Calculated properties

hexagonal Be₃Mo₂N₄ in P-6m2, no. 187 by r²SCAN => ΔE_f -0.76 eV per atom
Zr2Si in I4/mcm by GGA-PBEsol => shear modulus G 93 GPa, Young's modulus 226 GPa
hexagonal ScZrTiB₆ in P-6m2, no. 187, spin-orbit: if heavy by r²SCAN => r2SCAN resistivity of a square wire of width 8 nm at 300 K, including any spin-orbit correction 20.6 micro-ohm cm
NbSi2P4 in R3m by r2SCAN+D4 (remark: the magnetic order is undecided) => magnitude of the spin polarisation P at the Fermi energy 43 %, lowest energy among non-FM spin configurations, referenced to FM 1.9 meV per magnetic atom
orthorhombic calcium zirconate by r²SCAN => mean linear thermal expansion coefficient at 300 K within the full quasi-harmonic approximation (r2SCAN) 8.7 ppm/K, proportion of the positive part of the thermal expansion coefficient α at 300 K cancelled by phonons with Grüneisen parameter γ < 0, from the r2SCAN functional 0.00 %, min. directional CLTE (r2SCAN, 300 K) 2.1 ppm/K, largest principal thermal expansion coefficient at 300 K calculated with r2SCAN 12.6 ppm/K, r2SCAN thermal expansion anisotropy α_max − α_min over the three axes at 300 K 10.6 ppm/K, lowest axial thermal expansion coefficient α_min at 300 K from r²SCAN 2.1 ppm/K; vs expt.: linear thermal expansion coefficient = 10.4 10⁻⁶/K
orthorhombic CuV₂O₆ (copper metavanadate) in Pbcn, no. 60 by GGA-PBEsol (remark: the magnetic order is undecided) => maximum local moment m_max 0.57 Bohr magnetons, volume magnetization μ_0M 0.13 T, magnitude of the spin polarisation P at the Fermi energy 100 %, lowest energy among non-FM spin configurations, referenced to FM 0.0 meV per magnetic atom; vs expt.: CuV2O6 (triclinic, P-1): ordered moment = 0.7 μB (for Cu, 0 K, powder neutron diffraction with NMR extrapolation)
tetragonal Ti₇Pd₉Sb₉ in P-4n2, no. 118 by r2SCAN, from the Fermi surface => ⟨ħω_p⟩ 0.94 eV
tetragonal Cu₆Be₆Zn in I4/mmm, no. 139 by r²SCAN => √⟨v_F²⟩ 10.71 10⁵ m/s